La2TeI2 (R-3m): theory against experiment

Lattice constant c. Measurements give 32.526 Å (X-ray powder diffraction). Calculations give 32.58 Å with PBE+D3(BJ).

Lattice constant a. Measurements give 4.51 Å (X-ray powder diffraction). Calculations give 4.456 Å with PBE+D3(BJ).